{"formula": "Zr3Cu4Si2", "sg": "P-62m", "xc": "TPSS", "density of states within about 0.2 eV of the Fermi level [states/eV per atom]": 0.378}
{"formula": "ordered Bi₂Te₀.₅Se₂.₅", "case": "2D sheet", "xc": "r²SCAN", "remark": "doubtful", "ionization energy [eV]": 6.1}
{"formula": "La₃MnBr₃", "sg": "#221", "case": "spins ferromagnetic", "xc": "LDA", "density of states within about 0.4 eV of the Fermi level [states/eV per atom]": 1.003, "spin polarisation near the Fermi level [%]": -12.62, "largest spin moment on one atom [μB]": 2.073}
{"formula": "Ba₂HfZrO₆", "sg": "#123", "case": "+1.5% uniaxial strain along [001]", "xc": "PBEsol", "lattice constant a [Å]": 4.160, "lattice constant c [Å]": 8.472, "density [g/cm³]": 7.253, "mean distance to the nearest neighbour [Å]": 2.257, "shortest distance from Hf to its first shell of neighbours [Å]": 2.080, "longest distance from Hf to its first shell of neighbours [Å]": 2.101}
{"formula": "Na₆Co₂O₅", "sg": "#136", "xc": "PBE+U", "largest spin moment on one atom [μB]": 2.490}
{"formula": "GeBiSbS₄", "case": "2D sheet, +2% biaxial strain in its plane", "xc": "PBEsol", "remark": "doubtful", "electron affinity [eV]": 5.4}
{"formula": "WTiS₂Te₂", "case": "2D sheet", "xc": "r²SCAN", "density of states within about 0.2 eV of the Fermi level [states/eV per atom]": 0.536}
{"formula": "wolframite-type ZnWO₄", "case": "+0.5% biaxial strain in the (001) plane", "experiment": "unstrained ZnWO4 (P2/c): volume 11.07 Å³/atom (293 K, diffraction)", "xc": "PBE", "volume [Å³/atom]": 12}
{"formula": "Zn2As2O7", "sg": "C2/m", "case": "-2.4% biaxial strain in the (010) plane", "xc": "PBE+D3(BJ)", "mean electron mass [m_e]": 0.27}
{"formula": "TiTaCo3Al3", "sg": "Pmm2", "xc": "EAM (force field)", "remark": "doubtful: it relaxed to a cell whose proportions differ from the given one's by over 8%", "volume [Å³/atom]": 15}
{"formula": "AlCNi3", "sg": "Pm-3m", "case": "+1.5% uniaxial strain along [110]", "xc": "PBEsol", "volume [Å³/atom]": 10}
{"formula": "ordered Zr₀.₅Ti₀.₅N", "sg": "#187", "case": "+1.5% biaxial strain in the (0001) plane", "xc": "PBEsol", "remark": "without LO-TO splitting", "top optical phonon [cm-1]": 673}
{"formula": "rock-salt LuS", "sg": "Fm-3m", "experiment": "volume 19.12 Å³/atom (diffraction)", "xc": "PBE", "volume [Å³/atom]": 19}
{"formula": "NiIr", "sg": "#166", "xc": "PBE", "density [g/cm³]": 16.14, "mean distance to the nearest neighbour [Å]": 2.594}
{"formula": "ordered Sn₀.₁₂₅Si₀.₈₇₅C", "sg": "#156", "case": "+0.8% biaxial strain in the (0001) plane", "xc": "GLLB-SC", "theoretical band gap [eV]": 2.0}
{"formula": "cubic Mg₂Sn", "experiment": "highest zone-centre phonon 221 cm⁻¹ (antifluorite, ceramic, 300 K, Raman spectroscopy)", "xc": "PBEsol", "remark": "without LO-TO splitting", "top optical phonon [cm-1]": 217}